{"formula": "iridium nickel silicide (IrNiSi2)", "sg": "Pmm2", "case": "+2% equibiaxial strain in (001)", "xc": "DFT-PBEsol", "maximum distance from Ni to its first-shell neighbors [Å]": 2.964, "lattice strain perpendicular to the (001) planes [%]": -1.395}
{"formula": "Li3Mn8O16", "sg": "P-4m2", "xc": "DFT (r2SCAN)", "magnetic moment per atom [μ_B/atom]": 1.00}
{"formula": "In-Ag compound In3Ag5", "sg": "Pm", "xc": "SevenNet-0 (machine-learned potential)", "volume [Å3/atom]": 20.4}
{"formula": "tungsten molybdenum sulfide (W3MoS8)", "sg": "Pmm2", "xc": "HSE06@PBE", "computed E_g (direct) [eV]": 1.978, "experiment": "Mo0.25W0.75S2 (alloy, P63/mmc): optical gap = 1.9 eV (1 layer, reflectance contrast at room temperature)"}
{"formula": "PbZn2PBi", "sg": "P4mm", "xc": "PET-OMAD-S (machine-learned potential)", "enthalpy of formation [eV/atom]": 0.10}
{"formula": "palladium bismuth aluminum iodide (Pd3Bi2AlI2)", "sg": "I-4m2", "case": "keeping the Pd3In2AlI2 lattice", "xc": "PBE+D3(BJ)", "mean distance to the closest neighbouring atom [Å]": 2.818, "⟨d_NN⟩ (Bi site, 10-fold coordination) [Å]": 3.014}
{"formula": "yttrium aluminum nitride (Y2AlN3)", "sg": "R3", "xc": "SevenNet-l3i5 (machine-learned potential)", "volume [Å3/atom]": 15.4}
{"formula": "Cu2NF", "sg": "P-4m2", "xc": "DFT-PBE", "volume [Å3/atom]": 12.1}
{"formula": "barium zirconium titanium oxide (Ba3ZrTi2O9)", "sg": "P4/mmm", "case": "shear strain of +3% between the [100] and [001] directions", "xc": "rigid-ion Morse (force field)", "strain-induced change in total energy [meV per atom]": 4.181, "shear component of the stress tensor [GPa]": 3.302}
{"formula": "sodium potassium niobium selenide (NaKNbSe2)", "sg": "P3m1", "xc": "DFT-PBE", "volume [Å3/atom]": 26.9}
{"formula": "Li4TaBiNb2O12", "sg": "R3", "xc": "PBE0@PBE", "computed E_g (direct) [eV]": 4.434}
{"formula": "scandium bismuth gallium oxide (ScBi2GaO6)", "sg": "R3", "case": "keeping the ScBi2AlO6 lattice", "xc": "DFT-PBEsol", "conduction-band effective mass [m₀]": 0.62}
{"formula": "molybdenum nickel selenide (Mo6NiSe8)", "sg": "R-3", "xc": "DFT-PBEsol", "magnetic moment per atom [μ_B/atom]": 0.02}
{"formula": "HPbOCl", "sg": "Pnma", "case": "+6.75% shear strain between [001] and [010]", "xc": "GLLB-SC", "conduction-band effective mass [m₀]": 0.92}
{"formula": "lanthanum oxide (La2O3)", "sg": "Pbcn", "xc": "DFT-PBE", "enthalpy of formation [eV/atom]": -3.36, "experiment": "La2O3 (P-3m1): formation enthalpy = -1792 kJ/mol, or -3.714 eV/atom (powder, 298.15 K, assessed combustion and solution calorimetry)"}
{"formula": "hexagonal GaS", "xc": "PBE+D3(BJ)", "remark": "without LO-TO splitting", "top zone-centre optical mode [1/cm]": 359, "experiment": "highest zone-centre phonon = 359.9 cm⁻¹ (β, 298 K, A1g mode, Raman)"}